DFT results

[PBE0] Cd5HgSSe5 in P3m1: computed band gap = 1.8 eV
[rMS-RPBEl] AuPd2Pt in P4/mmm, #123: computed band gap = 0.0 eV
[hybrid DFT (HSE06)] Al5Mo in R-3c, #167: computed band gap = 0.0 eV
[hybrid DFT (HSE06)] Au2VNb3 in P1, #1: computed band gap = 0.0 eV
[hybrid DFT (HSE06)] Ga4AlP2As3 in Imm2: computed band gap = 2.0 eV
[hybrid DFT (HSE06)] ordered Cd0.25Hg0.75S in Amm2, #38: computed band gap = 0.8 eV
[TPSS] Bi2SrS4 in Cmcm, #63: computed band gap = 1.1 eV
[GW (G0W0 from r²SCAN)] Hf3S5Se in R3, #146: computed band gap = 2.1 eV; vs expt.: Hf3S5Se (alloy, P-3m1): band gap 1.73 eV (300 K, optical absorption edge)
[PBEsol+DMFT] CuCo3Ru in R3m, #160: computed band gap = 0.0 eV
[PBEsol+D3] InGaZnO4 in R3m, +1.5% biaxial strain in the (10-10) plane, other dimensions held: computed band gap = 1.2 eV; vs expt.: unstrained InGaZnO4 (R-3m): band gap 3.27 eV (powder, optical gap)
[DFT (r2SCAN)] Pt7Zr in Fm-3m, #225, ε_[111] = -3%, uniaxial: computed band gap = 0.0 eV
[hybrid DFT (HSE06)] MnTeO3 in P21/c (remark: not the ground state): computed band gap = 3.0 eV
[hybrid DFT (HSE06)] Co3MnHf2 in R-3m, #166: computed band gap = 0.0 eV
[hybrid DFT (HSE06)] HgCa3O in Pm-3m, #221, in the unit cell of Ca3ZnO: computed band gap = 0.0 eV
[DFT (r2SCAN)] Pt4Ti2HfSb4 in Fmm2, #42: computed band gap = 1.0 eV
[DFT (PBEsol)] Pt2PdCo3 in Amm2, #38, in the unit cell of Co3PdNi2: computed band gap = 0.0 eV
[HSE06+D3] H3Se2 in P1, #1, under an applied pressure of 3 GPa: computed band gap = 3.0 eV
[DFT (r2SCAN)] NiCo2Fe5 in F222, #22: computed band gap = 0.0 eV
[DFT (PBEsol)] ordered ScIn0.5Ga0.5O3 in R3, #146, ε_[11-20] = +1.5%, uniaxial: computed band gap = 3.2 eV
[DFT (r2SCAN)] X2-Sc2SiO5 in C2/c, +1.5% biaxial strain in the (001) plane, other dimensions held: computed band gap = 4.9 eV
[evGW@r²SCAN] HfS2 in P-6m2: computed band gap = 1.5 eV; vs expt.: HfS2 (P-3m1): band gap 1.96 eV
[hybrid DFT (HSE06)] LaPd2Ga in P63/mmc: computed band gap = 0.0 eV
[HSE12] TiNBr in R-3m, +1.5% biaxial strain in the (0001) plane: computed band gap = 1.8 eV
[MS-PBEl] SnHfBa3O7 in I4mm, #107: computed band gap = 3.3 eV